{"formula": "CoMn₂O₃", "sg": "P4₂/mmc, No. 131", "case": "temperature: 300", "xc": "r²SCAN+U", "remark": "without scattering by spins", "lattice thermal conductivity in its best direction at 300 K by the Boltzmann equation in r2SCAN+U [W/(m K)]": 7.98, "mean lattice thermal conductivity with one isotope of each element at 300 K by the Boltzmann equation in r2SCAN+U [W/(m K)]": 6.87, "lattice thermal conductivity along a at 300 K by the Boltzmann equation in r2SCAN+U [W/(m K)]": 6.31, "lattice thermal conductivity along b at 300 K by the Boltzmann equation in r2SCAN+U [W/(m K)]": 6.31, "lattice thermal conductivity along c at 300 K by the Boltzmann equation in r2SCAN+U [W/(m K)]": 7.98}
{"formula": "CuBO₂", "sg": "I-42d, No. 122", "case": "temperature: 300", "xc": "r²SCAN+U", "lattice thermal conductivity in its best direction at 300 K by the Boltzmann equation in r2SCAN+U [W/(m K)]": 10.78, "mean lattice thermal conductivity with one isotope of each element at 300 K by the Boltzmann equation in r2SCAN+U [W/(m K)]": 10.31, "share of the heat-carrying phonons' scattering that is by four-phonon collisions at 300 K by the Boltzmann equation in r2SCAN+U [%]": 22.4, "free path beyond which half of the heat is carried at 300 K by the Boltzmann equation in r2SCAN+U [nm]": 81.4, "lattice thermal conductivity along a at 300 K by the Boltzmann equation in r2SCAN+U [W/(m K)]": 9.91, "lattice thermal conductivity along b at 300 K by the Boltzmann equation in r2SCAN+U [W/(m K)]": 9.91}
{"formula": "ZnNi₃O₄", "sg": "Pm-3m, No. 221", "case": "temperature: 300", "xc": "r²SCAN+U", "remark": "without scattering by spins", "lattice thermal conductivity in its best direction at 300 K by the Boltzmann equation in r2SCAN+U [W/(m K)]": 28.82, "mean lattice thermal conductivity with one isotope of each element at 300 K by the Boltzmann equation in r2SCAN+U [W/(m K)]": 29.49, "lattice thermal conductivity along a at 300 K by the Boltzmann equation in r2SCAN+U [W/(m K)]": 28.82, "lattice thermal conductivity along b at 300 K by the Boltzmann equation in r2SCAN+U [W/(m K)]": 28.82, "lattice thermal conductivity along c at 300 K by the Boltzmann equation in r2SCAN+U [W/(m K)]": 28.82}
{"formula": "SnMoO2F6", "sg": "Amm2", "case": "temperature: 300", "xc": "r²SCAN+U+rVV10", "lattice thermal conductivity in its best direction at 300 K by the Boltzmann equation in r2SCAN+U [W/(m K)]": 5.99, "mean lattice thermal conductivity with one isotope of each element at 300 K by the Boltzmann equation in r2SCAN+U [W/(m K)]": 4.49, "share of the heat-carrying phonons' scattering that is by four-phonon collisions at 300 K by the Boltzmann equation in r2SCAN+U [%]": 17.7, "free path beyond which half of the heat is carried at 300 K by the Boltzmann equation in r2SCAN+U [nm]": 10.8, "lattice thermal conductivity along a at 300 K by the Boltzmann equation in r2SCAN+U [W/(m K)]": 5.82, "lattice thermal conductivity along b at 300 K by the Boltzmann equation in r2SCAN+U [W/(m K)]": 1.55}
{"formula": "Cu₈ZnCoTa₆O₂₄", "sg": "R3, No. 146", "case": "temperature: 300", "xc": "r²SCAN+U", "remark": "without scattering by spins", "lattice thermal conductivity in its best direction at 300 K by the Boltzmann equation in r2SCAN+U [W/(m K)]": 3.20, "mean lattice thermal conductivity with one isotope of each element at 300 K by the Boltzmann equation in r2SCAN+U [W/(m K)]": 2.96, "lattice thermal conductivity along a at 300 K by the Boltzmann equation in r2SCAN+U [W/(m K)]": 2.82, "lattice thermal conductivity along b at 300 K by the Boltzmann equation in r2SCAN+U [W/(m K)]": 2.82, "lattice thermal conductivity along c at 300 K by the Boltzmann equation in r2SCAN+U [W/(m K)]": 3.20}
{"formula": "KCuO₂", "sg": "Cmcm, No. 63", "case": "temperature: 300", "xc": "r²SCAN+U", "lattice thermal conductivity in its best direction at 300 K by the Boltzmann equation in r2SCAN+U [W/(m K)]": 13.22, "mean lattice thermal conductivity with one isotope of each element at 300 K by the Boltzmann equation in r2SCAN+U [W/(m K)]": 6.31, "share of the heat-carrying phonons' scattering that is by four-phonon collisions at 300 K by the Boltzmann equation in r2SCAN+U [%]": 14.9, "free path beyond which half of the heat is carried at 300 K by the Boltzmann equation in r2SCAN+U [nm]": 8.2, "lattice thermal conductivity along a at 300 K by the Boltzmann equation in r2SCAN+U [W/(m K)]": 2.08, "lattice thermal conductivity along b at 300 K by the Boltzmann equation in r2SCAN+U [W/(m K)]": 3.38}
{"formula": "Ag3In2V3O12", "sg": "Ia-3d", "case": "temperature: 300", "xc": "r²SCAN+U", "lattice thermal conductivity in its best direction at 300 K by the Boltzmann equation in r2SCAN+U [W/(m K)]": 1.10, "mean lattice thermal conductivity with one isotope of each element at 300 K by the Boltzmann equation in r2SCAN+U [W/(m K)]": 1.13, "share of the heat-carrying phonons' scattering that is by four-phonon collisions at 300 K by the Boltzmann equation in r2SCAN+U [%]": 14.1, "free path beyond which half of the heat is carried at 300 K by the Boltzmann equation in r2SCAN+U [nm]": 5.0, "lattice thermal conductivity along a at 300 K by the Boltzmann equation in r2SCAN+U [W/(m K)]": 1.10, "lattice thermal conductivity along b at 300 K by the Boltzmann equation in r2SCAN+U [W/(m K)]": 1.10}
{"formula": "PbMoO₄", "sg": "P2₁/c, No. 14", "case": "temperature: 300", "xc": "r²SCAN+U", "lattice thermal conductivity in its best direction at 300 K by the Boltzmann equation in r2SCAN+U [W/(m K)]": 0.86, "mean lattice thermal conductivity with one isotope of each element at 300 K by the Boltzmann equation in r2SCAN+U [W/(m K)]": 0.71, "share of the heat-carrying phonons' scattering that is by four-phonon collisions at 300 K by the Boltzmann equation in r2SCAN+U [%]": 19.5, "free path beyond which half of the heat is carried at 300 K by the Boltzmann equation in r2SCAN+U [nm]": 0.9, "lattice thermal conductivity along a at 300 K by the Boltzmann equation in r2SCAN+U [W/(m K)]": 0.54, "lattice thermal conductivity along b at 300 K by the Boltzmann equation in r2SCAN+U [W/(m K)]": 0.86, "lab value": "PbMoO4 (I41/a): thermal conductivity = 1.5 W/(m K) (295 K, quoted from Pinnow et al.)"}
{"formula": "Mg₂FeGaAl₂O₈", "sg": "Imm2, No. 44", "case": "temperature: 300", "xc": "r²SCAN+U", "remark": "without scattering by spins", "lattice thermal conductivity in its best direction at 300 K by the Boltzmann equation in r2SCAN+U [W/(m K)]": 35.82, "mean lattice thermal conductivity with one isotope of each element at 300 K by the Boltzmann equation in r2SCAN+U [W/(m K)]": 34.44, "lattice thermal conductivity along a at 300 K by the Boltzmann equation in r2SCAN+U [W/(m K)]": 32.88, "lattice thermal conductivity along b at 300 K by the Boltzmann equation in r2SCAN+U [W/(m K)]": 33.01, "lattice thermal conductivity along c at 300 K by the Boltzmann equation in r2SCAN+U [W/(m K)]": 35.82}
{"formula": "Mg11NiO12", "sg": "P4/mmm", "case": "temperature: 300, grain: 20", "xc": "r²SCAN+U", "remark": "without scattering by spins", "lattice thermal conductivity in its best direction at 300 K by the Boltzmann equation in r2SCAN+U [W/(m K)]": 32.50, "mean lattice thermal conductivity with one isotope of each element at 300 K by the Boltzmann equation in r2SCAN+U [W/(m K)]": 34.35, "lattice thermal conductivity along a at 300 K by the Boltzmann equation in r2SCAN+U [W/(m K)]": 32.50, "lattice thermal conductivity along b at 300 K by the Boltzmann equation in r2SCAN+U [W/(m K)]": 32.50, "lattice thermal conductivity along c at 300 K by the Boltzmann equation in r2SCAN+U [W/(m K)]": 29.71}
{"formula": "CsNaV₂Si₄O₁₂", "sg": "C2/m, No. 12", "case": "temperature: 300", "xc": "r²SCAN+U", "remark": "without scattering by spins", "lattice thermal conductivity in its best direction at 300 K by the Boltzmann equation in r2SCAN+U [W/(m K)]": 17.45, "mean lattice thermal conductivity with one isotope of each element at 300 K by the Boltzmann equation in r2SCAN+U [W/(m K)]": 11.70, "lattice thermal conductivity along a at 300 K by the Boltzmann equation in r2SCAN+U [W/(m K)]": 17.45, "lattice thermal conductivity along b at 300 K by the Boltzmann equation in r2SCAN+U [W/(m K)]": 16.03, "lattice thermal conductivity along c at 300 K by the Boltzmann equation in r2SCAN+U [W/(m K)]": 2.00}
{"formula": "CuBeO₂", "sg": "P4₂/mmc, No. 131", "case": "temperature: 300", "xc": "r²SCAN+U", "remark": "without scattering by spins", "lattice thermal conductivity in its best direction at 300 K by the Boltzmann equation in r2SCAN+U [W/(m K)]": 84.14, "mean lattice thermal conductivity with one isotope of each element at 300 K by the Boltzmann equation in r2SCAN+U [W/(m K)]": 74.43, "lattice thermal conductivity along a at 300 K by the Boltzmann equation in r2SCAN+U [W/(m K)]": 84.14, "lattice thermal conductivity along b at 300 K by the Boltzmann equation in r2SCAN+U [W/(m K)]": 84.14, "lattice thermal conductivity along c at 300 K by the Boltzmann equation in r2SCAN+U [W/(m K)]": 44.37}
{"formula": "MgNiO₂", "sg": "R-3m, No. 166", "case": "temperature: 300, grain: 20", "xc": "r²SCAN+U", "remark": "without scattering by spins", "lattice thermal conductivity in its best direction at 300 K by the Boltzmann equation in r2SCAN+U [W/(m K)]": 27.38, "mean lattice thermal conductivity with one isotope of each element at 300 K by the Boltzmann equation in r2SCAN+U [W/(m K)]": 27.38, "lattice thermal conductivity along a at 300 K by the Boltzmann equation in r2SCAN+U [W/(m K)]": 27.38, "lattice thermal conductivity along b at 300 K by the Boltzmann equation in r2SCAN+U [W/(m K)]": 27.38, "lattice thermal conductivity along c at 300 K by the Boltzmann equation in r2SCAN+U [W/(m K)]": 22.67}
{"formula": "Mg2Ni3O8", "sg": "R-3m", "case": "temperature: 300", "xc": "r²SCAN+U", "lattice thermal conductivity in its best direction at 300 K by the Boltzmann equation in r2SCAN+U [W/(m K)]": 44.27, "mean lattice thermal conductivity with one isotope of each element at 300 K by the Boltzmann equation in r2SCAN+U [W/(m K)]": 34.88, "share of the heat-carrying phonons' scattering that is by four-phonon collisions at 300 K by the Boltzmann equation in r2SCAN+U [%]": 3.1, "free path beyond which half of the heat is carried at 300 K by the Boltzmann equation in r2SCAN+U [nm]": 84.4, "lattice thermal conductivity along a at 300 K by the Boltzmann equation in r2SCAN+U [W/(m K)]": 44.27, "lattice thermal conductivity along b at 300 K by the Boltzmann equation in r2SCAN+U [W/(m K)]": 44.27}
{"formula": "CsCu₃O₂", "sg": "P-3m1, No. 164", "case": "temperature: 300", "xc": "r²SCAN+U", "lattice thermal conductivity in its best direction at 300 K by the Boltzmann equation in r2SCAN+U [W/(m K)]": 1.58, "mean lattice thermal conductivity with one isotope of each element at 300 K by the Boltzmann equation in r2SCAN+U [W/(m K)]": 1.22, "share of the heat-carrying phonons' scattering that is by four-phonon collisions at 300 K by the Boltzmann equation in r2SCAN+U [%]": 21.2, "free path beyond which half of the heat is carried at 300 K by the Boltzmann equation in r2SCAN+U [nm]": 3.1, "lattice thermal conductivity along a at 300 K by the Boltzmann equation in r2SCAN+U [W/(m K)]": 1.58, "lattice thermal conductivity along b at 300 K by the Boltzmann equation in r2SCAN+U [W/(m K)]": 1.58}
{"formula": "NiGe(BO₃)₂", "sg": "R-3, No. 148", "case": "temperature: 300", "xc": "r²SCAN+U", "remark": "without scattering by spins", "lattice thermal conductivity in its best direction at 300 K by the Boltzmann equation in r2SCAN+U [W/(m K)]": 23.21, "mean lattice thermal conductivity with one isotope of each element at 300 K by the Boltzmann equation in r2SCAN+U [W/(m K)]": 21.92, "lattice thermal conductivity along a at 300 K by the Boltzmann equation in r2SCAN+U [W/(m K)]": 23.21, "lattice thermal conductivity along b at 300 K by the Boltzmann equation in r2SCAN+U [W/(m K)]": 23.21, "lattice thermal conductivity along c at 300 K by the Boltzmann equation in r2SCAN+U [W/(m K)]": 17.09}
{"formula": "Mn₃NF₃", "sg": "Pm-3m, No. 221", "case": "temperature: 300", "xc": "r²SCAN+U", "remark": "without scattering by spins", "lattice thermal conductivity in its best direction at 300 K by the Boltzmann equation in r2SCAN+U [W/(m K)]": 6.10, "mean lattice thermal conductivity with one isotope of each element at 300 K by the Boltzmann equation in r2SCAN+U [W/(m K)]": 6.10, "lattice thermal conductivity along a at 300 K by the Boltzmann equation in r2SCAN+U [W/(m K)]": 6.10, "lattice thermal conductivity along b at 300 K by the Boltzmann equation in r2SCAN+U [W/(m K)]": 6.10, "lattice thermal conductivity along c at 300 K by the Boltzmann equation in r2SCAN+U [W/(m K)]": 6.10}
{"formula": "ScCm₇Mo₆O₃₀", "sg": "R-3, No. 148", "case": "temperature: 300", "xc": "r²SCAN+U", "remark": "without scattering by spins", "lattice thermal conductivity in its best direction at 300 K by the Boltzmann equation in r2SCAN+U [W/(m K)]": 1.46, "mean lattice thermal conductivity with one isotope of each element at 300 K by the Boltzmann equation in r2SCAN+U [W/(m K)]": 1.36, "lattice thermal conductivity along a at 300 K by the Boltzmann equation in r2SCAN+U [W/(m K)]": 1.30, "lattice thermal conductivity along b at 300 K by the Boltzmann equation in r2SCAN+U [W/(m K)]": 1.30, "lattice thermal conductivity along c at 300 K by the Boltzmann equation in r2SCAN+U [W/(m K)]": 1.46}
{"formula": "Li2ZnTiO4", "sg": "Pmn21", "case": "temperature: 300", "xc": "r²SCAN+U", "lattice thermal conductivity in its best direction at 300 K by the Boltzmann equation in r2SCAN+U [W/(m K)]": 18.33, "mean lattice thermal conductivity with one isotope of each element at 300 K by the Boltzmann equation in r2SCAN+U [W/(m K)]": 14.63, "share of the heat-carrying phonons' scattering that is by four-phonon collisions at 300 K by the Boltzmann equation in r2SCAN+U [%]": 5.5, "free path beyond which half of the heat is carried at 300 K by the Boltzmann equation in r2SCAN+U [nm]": 68.3, "lattice thermal conductivity along a at 300 K by the Boltzmann equation in r2SCAN+U [W/(m K)]": 18.33, "lattice thermal conductivity along b at 300 K by the Boltzmann equation in r2SCAN+U [W/(m K)]": 9.50}
{"formula": "VSiO3", "sg": "R-3", "case": "temperature: 300", "xc": "r²SCAN+U", "remark": "without scattering by spins", "lattice thermal conductivity in its best direction at 300 K by the Boltzmann equation in r2SCAN+U [W/(m K)]": 33.02, "mean lattice thermal conductivity with one isotope of each element at 300 K by the Boltzmann equation in r2SCAN+U [W/(m K)]": 32.53, "lattice thermal conductivity along a at 300 K by the Boltzmann equation in r2SCAN+U [W/(m K)]": 33.02, "lattice thermal conductivity along b at 300 K by the Boltzmann equation in r2SCAN+U [W/(m K)]": 33.02, "lattice thermal conductivity along c at 300 K by the Boltzmann equation in r2SCAN+U [W/(m K)]": 31.33}
{"formula": "Cu₃CoRh₂O₆", "sg": "C2/m, No. 12", "case": "temperature: 300", "xc": "r²SCAN+U", "lattice thermal conductivity in its best direction at 300 K by the Boltzmann equation in r2SCAN+U [W/(m K)]": 55.30, "mean lattice thermal conductivity with one isotope of each element at 300 K by the Boltzmann equation in r2SCAN+U [W/(m K)]": 46.98, "share of the heat-carrying phonons' scattering that is by four-phonon collisions at 300 K by the Boltzmann equation in r2SCAN+U [%]": 17.6, "free path beyond which half of the heat is carried at 300 K by the Boltzmann equation in r2SCAN+U [nm]": 93.1, "lattice thermal conductivity along a at 300 K by the Boltzmann equation in r2SCAN+U [W/(m K)]": 43.03, "lattice thermal conductivity along b at 300 K by the Boltzmann equation in r2SCAN+U [W/(m K)]": 40.25}
{"formula": "Ca₂CuTeO₆", "sg": "P-1, No. 2", "case": "temperature: 300", "xc": "r²SCAN+U", "remark": "without scattering by spins", "lattice thermal conductivity in its best direction at 300 K by the Boltzmann equation in r2SCAN+U [W/(m K)]": 4.30, "mean lattice thermal conductivity with one isotope of each element at 300 K by the Boltzmann equation in r2SCAN+U [W/(m K)]": 3.55, "lattice thermal conductivity along a at 300 K by the Boltzmann equation in r2SCAN+U [W/(m K)]": 3.17, "lattice thermal conductivity along b at 300 K by the Boltzmann equation in r2SCAN+U [W/(m K)]": 3.04, "lattice thermal conductivity along c at 300 K by the Boltzmann equation in r2SCAN+U [W/(m K)]": 4.23}
{"formula": "AlW(BO₃)₂", "sg": "R-3, No. 148", "case": "temperature: 300, grain: 20", "xc": "r²SCAN+U", "remark": "without scattering by spins", "lattice thermal conductivity in its best direction at 300 K by the Boltzmann equation in r2SCAN+U [W/(m K)]": 32.76, "mean lattice thermal conductivity with one isotope of each element at 300 K by the Boltzmann equation in r2SCAN+U [W/(m K)]": 30.50, "lattice thermal conductivity along a at 300 K by the Boltzmann equation in r2SCAN+U [W/(m K)]": 32.76, "lattice thermal conductivity along b at 300 K by the Boltzmann equation in r2SCAN+U [W/(m K)]": 32.76, "lattice thermal conductivity along c at 300 K by the Boltzmann equation in r2SCAN+U [W/(m K)]": 23.83}
{"formula": "CuTeCl5", "sg": "C2", "case": "temperature: 300", "xc": "r²SCAN+U+rVV10", "lattice thermal conductivity in its best direction at 300 K by the Boltzmann equation in r2SCAN+U [W/(m K)]": 0.93, "mean lattice thermal conductivity with one isotope of each element at 300 K by the Boltzmann equation in r2SCAN+U [W/(m K)]": 0.74, "share of the heat-carrying phonons' scattering that is by four-phonon collisions at 300 K by the Boltzmann equation in r2SCAN+U [%]": 16.6, "free path beyond which half of the heat is carried at 300 K by the Boltzmann equation in r2SCAN+U [nm]": 10.6, "lattice thermal conductivity along a at 300 K by the Boltzmann equation in r2SCAN+U [W/(m K)]": 0.81, "lattice thermal conductivity along b at 300 K by the Boltzmann equation in r2SCAN+U [W/(m K)]": 0.52}
{"formula": "infinite-layer SrFeO₂", "sg": "P4/mmm, No. 123", "case": "temperature: 300", "xc": "r²SCAN+U", "remark": "without scattering by spins", "lattice thermal conductivity in its best direction at 300 K by the Boltzmann equation in r2SCAN+U [W/(m K)]": 8.78, "mean lattice thermal conductivity with one isotope of each element at 300 K by the Boltzmann equation in r2SCAN+U [W/(m K)]": 7.50, "lattice thermal conductivity along a at 300 K by the Boltzmann equation in r2SCAN+U [W/(m K)]": 8.78, "lattice thermal conductivity along b at 300 K by the Boltzmann equation in r2SCAN+U [W/(m K)]": 8.78, "lattice thermal conductivity along c at 300 K by the Boltzmann equation in r2SCAN+U [W/(m K)]": 4.87}
{"formula": "NiSnO₃", "sg": "R3c, No. 161", "case": "temperature: 300", "xc": "r²SCAN+U", "remark": "without scattering by spins", "lattice thermal conductivity in its best direction at 300 K by the Boltzmann equation in r2SCAN+U [W/(m K)]": 21.66, "mean lattice thermal conductivity with one isotope of each element at 300 K by the Boltzmann equation in r2SCAN+U [W/(m K)]": 20.06, "lattice thermal conductivity along a at 300 K by the Boltzmann equation in r2SCAN+U [W/(m K)]": 18.58, "lattice thermal conductivity along b at 300 K by the Boltzmann equation in r2SCAN+U [W/(m K)]": 18.58, "lattice thermal conductivity along c at 300 K by the Boltzmann equation in r2SCAN+U [W/(m K)]": 21.66}
{"formula": "CuBeCoO₃", "sg": "R3m, No. 160", "case": "temperature: 300", "xc": "r²SCAN+U", "lattice thermal conductivity in its best direction at 300 K by the Boltzmann equation in r2SCAN+U [W/(m K)]": 116.49, "mean lattice thermal conductivity with one isotope of each element at 300 K by the Boltzmann equation in r2SCAN+U [W/(m K)]": 102.87, "share of the heat-carrying phonons' scattering that is by four-phonon collisions at 300 K by the Boltzmann equation in r2SCAN+U [%]": 9.6, "free path beyond which half of the heat is carried at 300 K by the Boltzmann equation in r2SCAN+U [nm]": 104.1, "lattice thermal conductivity along a at 300 K by the Boltzmann equation in r2SCAN+U [W/(m K)]": 116.49, "lattice thermal conductivity along b at 300 K by the Boltzmann equation in r2SCAN+U [W/(m K)]": 116.49}
{"formula": "AlWO₄", "sg": "C2/m, No. 12", "case": "temperature: 300", "xc": "r²SCAN+U", "lattice thermal conductivity in its best direction at 300 K by the Boltzmann equation in r2SCAN+U [W/(m K)]": 45.00, "mean lattice thermal conductivity with one isotope of each element at 300 K by the Boltzmann equation in r2SCAN+U [W/(m K)]": 33.03, "share of the heat-carrying phonons' scattering that is by four-phonon collisions at 300 K by the Boltzmann equation in r2SCAN+U [%]": 2.0, "free path beyond which half of the heat is carried at 300 K by the Boltzmann equation in r2SCAN+U [nm]": 72.5, "lattice thermal conductivity along a at 300 K by the Boltzmann equation in r2SCAN+U [W/(m K)]": 25.18, "lattice thermal conductivity along b at 300 K by the Boltzmann equation in r2SCAN+U [W/(m K)]": 45.00}
{"formula": "Cu2PdO3", "sg": "Cccm", "case": "temperature: 300", "xc": "r²SCAN+U", "remark": "without scattering by spins", "lattice thermal conductivity in its best direction at 300 K by the Boltzmann equation in r2SCAN+U [W/(m K)]": 59.08, "mean lattice thermal conductivity with one isotope of each element at 300 K by the Boltzmann equation in r2SCAN+U [W/(m K)]": 53.66, "lattice thermal conductivity along a at 300 K by the Boltzmann equation in r2SCAN+U [W/(m K)]": 59.08, "lattice thermal conductivity along b at 300 K by the Boltzmann equation in r2SCAN+U [W/(m K)]": 44.56, "lattice thermal conductivity along c at 300 K by the Boltzmann equation in r2SCAN+U [W/(m K)]": 49.92}
{"formula": "CuPtO₂", "sg": "Pmna, No. 53", "case": "temperature: 300", "xc": "r²SCAN+U", "remark": "without scattering by spins", "lattice thermal conductivity in its best direction at 300 K by the Boltzmann equation in r2SCAN+U [W/(m K)]": 57.97, "mean lattice thermal conductivity with one isotope of each element at 300 K by the Boltzmann equation in r2SCAN+U [W/(m K)]": 52.67, "lattice thermal conductivity along a at 300 K by the Boltzmann equation in r2SCAN+U [W/(m K)]": 57.97, "lattice thermal conductivity along b at 300 K by the Boltzmann equation in r2SCAN+U [W/(m K)]": 41.61, "lattice thermal conductivity along c at 300 K by the Boltzmann equation in r2SCAN+U [W/(m K)]": 55.08}
{"formula": "PtVO₄", "sg": "I4₁md, No. 109", "case": "temperature: 300", "xc": "r²SCAN+U", "remark": "without scattering by spins", "lattice thermal conductivity in its best direction at 300 K by the Boltzmann equation in r2SCAN+U [W/(m K)]": 34.49, "mean lattice thermal conductivity with one isotope of each element at 300 K by the Boltzmann equation in r2SCAN+U [W/(m K)]": 26.64, "lattice thermal conductivity along a at 300 K by the Boltzmann equation in r2SCAN+U [W/(m K)]": 22.56, "lattice thermal conductivity along b at 300 K by the Boltzmann equation in r2SCAN+U [W/(m K)]": 22.56, "lattice thermal conductivity along c at 300 K by the Boltzmann equation in r2SCAN+U [W/(m K)]": 34.49}
{"formula": "CuMoO4", "sg": "P21/c", "case": "temperature: 300", "xc": "r²SCAN+U", "remark": "without scattering by spins", "lattice thermal conductivity in its best direction at 300 K by the Boltzmann equation in r2SCAN+U [W/(m K)]": 1.83, "mean lattice thermal conductivity with one isotope of each element at 300 K by the Boltzmann equation in r2SCAN+U [W/(m K)]": 1.12, "lattice thermal conductivity along a at 300 K by the Boltzmann equation in r2SCAN+U [W/(m K)]": 1.82, "lattice thermal conductivity along b at 300 K by the Boltzmann equation in r2SCAN+U [W/(m K)]": 0.72, "lattice thermal conductivity along c at 300 K by the Boltzmann equation in r2SCAN+U [W/(m K)]": 0.85}